Simulation summary

lithium orthogermanate [Cmcm] / GGA-PBE / volume 9.9 Å³/atom; vs lab value: volume = 9.60 Å³/atom (diffraction)
AlScN2 [Pmmn] / PET-OMat-S+D3(BJ) (machine-learned potential) / volume 9.8 Å³/atom
ZnCdSe2 [P3m1] / GGA-PBEsol / volume 25.2 Å³/atom
Na4SeS [P4/mmm] / revPBE / volume 26.2 Å³/atom
Al2Cu2RhNi3 [Fmm2] / GGA-PBEsol / volume 11.8 Å³/atom
Li2NaKTe2 [Pmma] / SevenNet-l3i5 (machine-learned potential) / volume 28.0 Å³/atom
TiZrBa2O6 [P4/mmm] / rigid-ion Morse (force field) / volume 13.8 Å³/atom
Bi3Pd2Ru [R-3c] / AM05 / volume 21.8 Å³/atom
Si4SnGe3 [Pm-3m] / GGA-PBE / volume 19.2 Å³/atom
L12 Ni3Pt [Pm-3m] / PET-OMat-S (machine-learned potential) / volume 12.1 Å³/atom
diamond-cubic Ge [Fd-3m] / PET-MAD-S 1.6 (machine-learned potential) / volume 23.0 Å³/atom; vs lab value: volume = 22.63 Å³/atom (298 K, diffraction)
MgAl2O4 spinel [Fd-3m] / PBE+D3 / volume 9.7 Å³/atom; vs lab value: volume = 9.42 Å³/atom (diffraction)
ZnHg2TeS2 [Imm2] / GGA-PBE / volume 27.5 Å³/atom
TiZrSi4 [F222] / MACE-MPA-0 (machine-learned potential) / volume 15.3 Å³/atom
Hg2SeTe [Pmc21] / Stillinger-Weber (force field) / volume 30.8 Å³/atom
Zn3CdMgSe5 [R3m] / GGA-PBEsol / volume 24.3 Å³/atom
CdAu3 [Pm-3m] / PET-MAD-S 1.6 (machine-learned potential) / volume 18.2 Å³/atom; vs lab value: CdAu3 (P4/mmm): volume = 17.46 Å³/atom (diffraction)
copper / GGA-PBEsol / volume 11.3 Å³/atom; vs lab value: volume = 11.81 Å³/atom (diffraction)
GaInPAs [Cm] / PET-OMAD-S (machine-learned potential) / volume 24.1 Å³/atom
Al4B2P5N [P1] / PET-MAD-S 1.6 (machine-learned potential) / volume 15.5 Å³/atom
Pd4Si3Ge [R3] / GGA-PBE / volume 15.0 Å³/atom
Pt2GeSi [Pmn21] / GGA-PBEsol / volume 15.6 Å³/atom
TaLi2O2 [P-3m1] / GGA-PBEsol / volume 9.0 Å³/atom
LiGe [I41/a] / GGA-PBE / volume 17.6 Å³/atom; vs lab value: volume = 17.23 Å³/atom (293 K, diffraction)